KCuC2 (P42/mmc); HSE06; median of the optical transition energies: 6.819 eV
Ca2Pd4SnGeSi2 (P4mm), (1,1) superlattice; rMS-RPBEl; density of states within about 0.4 eV of the Fermi energy: 0.488 states/eV per atom
Nb6InSn (Pm-3), (1,1) superlattice; SevenNet-l3i5 (machine-learned potential); atomic volume: 19.0 Å3/atom
LaSc3As4 (Cmmm); r²SCAN; density of states within about 0.4 eV of the Fermi energy: 0.117 states/eV per atom
Mn2FeNi (Cmmm); RPA@PBEsol (remark: doubtful: it includes the strain energy of another functional's geometry); formation energy from the elements: 0.10 eV atom⁻¹
Al4N2PAs (Amm2); HSE06; calculated band gap: 0.00 eV
PdSn (Pnma); r²SCAN; lattice parameter a: 6.095 Å; cell parameter along the b axis: 3.935 Å; c-axis lattice parameter: 6.488 Å; mass density: 9.610 g/cm³; average distance from each atom to its closest neighbor: 2.663 Å; mean Sn–neighbor distance (6 nearest neighbors): 2.738 Å [experimental value: a = 6.13, b = 3.87, c = 6.32 Å (diffraction, on the paper's own axes)]
SbGaSe2Te (R3m); r2SCAN+D3(BJ); atomic volume: 28.2 Å3/atom